{"compound": "HfNb2Mo", "space_group": "No. 225", "method": "r²SCAN", "shear modulus of elasticity [GPa]": 36, "Young's modulus E [GPa]": 102}
{"compound": "beta-MgMoO4", "space_group": "C2/m", "system": "interstitial Na", "method": "r2SCAN, against HSE06's band edges", "donor CTL below the CB minimum [eV]": 1.53, "deepest defect level measured from the nearest band edge [eV]": 1.53}
{"compound": "Pb2O3", "space_group": "P21/c", "method": "r2SCAN+rVV10", "bulk modulus B [GPa]": 86}
{"compound": "Zn2SiS4", "space_group": "No. 82", "method": "r2SCAN+rVV10", "shear modulus of elasticity [GPa]": 34, "Young's modulus E [GPa]": 85}
{"compound": "Y4Mg3Rh2", "space_group": "P2/m", "method": "r²SCAN", "formation enthalpy [eV atom⁻¹]": -0.46}
{"compound": "Gd3FeO6", "space_group": "Cmc21", "method": "r²SCAN", "remark": "the magnetic order is undecided", "net spin moment [Bohr magnetons per atom]": 0.90}
{"compound": "Ti3SbH", "space_group": "Pm-3m", "system": "(211) surface", "method": "r²SCAN", "E_surf [J/m²]": 1.53}
{"compound": "(111)-oriented GdCu2O4 surface", "space_group": "No. 15", "method": "r²SCAN", "H2O adsorption energy (r2SCAN) [eV]": -0.98, "adsorption energy of H2O relative to that of NH3 at the r²SCAN level [eV]": 0.168}
{"compound": "(110)-oriented LiCe3S6 surface", "space_group": "No. 36", "method": "r2SCAN+rVV10", "E_surf [J/m²]": 0.72}
{"compound": "Fe5GaAl2", "space_group": "No. 139", "method": "r²SCAN", "net spin moment [Bohr magnetons per atom]": 0.00}
{"compound": "Cr2UO6", "space_group": "P-31m", "method": "r²SCAN", "shear modulus of elasticity [GPa]": 87, "Young's modulus E [GPa]": 231}
{"compound": "BaCu9Si4", "space_group": "I4/mcm", "method": "r²SCAN", "volume per atom [Å³/atom]": 13.8, "experimental value": "volume = 14.08 Å³/atom (diffraction)"}
{"compound": "Ni3RuGe2", "space_group": "No. 26", "method": "r²SCAN", "net spin moment [Bohr magnetons per atom]": 0.00}
{"compound": "(111)-oriented HfTaN surface", "space_group": "No. 129", "method": "r²SCAN", "E_surf [J/m²]": 2.50}
{"compound": "Ti8C2N3", "space_group": "C2/m", "system": "dilute Mg solute", "method": "r²SCAN", "solution energy of Mg [eV]": 0.89, "solution energy of Mg referenced to its chemical potential at saturation [eV]": 0.89, "Mg-induced volume change per dopant atom [Å^3]": 2.0}
{"compound": "HfGe2O6", "space_group": "Pbcn", "method": "HSE", "theoretical E_g [eV]": 5.01}
{"compound": "CuCdAlTe3", "space_group": "No. 122", "method": "r2SCAN+rVV10", "shear modulus of elasticity [GPa]": 21, "Young's modulus E [GPa]": 55}
{"compound": "RuSb7As24Te48", "space_group": "No. 8", "method": "r2SCAN+rVV10", "volume per atom [Å³/atom]": 30.9}
{"compound": "Sr3Ga2O6", "space_group": "No. 139", "method": "HSE06+D3", "theoretical smallest direct band-gap energy E_g,dir [eV]": 3.76, "theoretical band-gap energy (incl. SOC) [eV]": 3.03, "volumetric mass density [g/cc]": 5.71, "energy above the lowest-energy combination of other phases [meV/atom]": 7}
{"compound": "(130)-oriented Sr2Mn2O5 surface", "space_group": "No. 55", "method": "r2SCAN+U", "remark": "with the H2O split", "H2O adsorption energy at a metal or metalloid cation site [eV]": -1.50, "cation-site adsorption energy of CO relative to that of H2O [eV]": 1.22}
{"compound": "Sr2GaSe4", "space_group": "No. 14", "method": "r2SCAN+rVV10", "theoretical E_g [eV]": 1.09}
{"compound": "TiRh4In3", "space_group": "No. 229", "method": "r²SCAN", "rms Fermi velocity [10⁵ m/s]": 4.53, "plasma frequency for light polarized along a [eV]": 3.82, "plasma frequency along the b axis [eV]": 3.82, "ω_p,c [eV]": 3.82}
{"compound": "Y5CuTe4", "space_group": "No. 87", "method": "HSE", "volume per atom [Å³/atom]": 28.1}
{"compound": "ikunolite (Bi4S3)", "space_group": "No. 166", "method": "r2SCAN+D4", "formation enthalpy [eV atom⁻¹]": -0.28}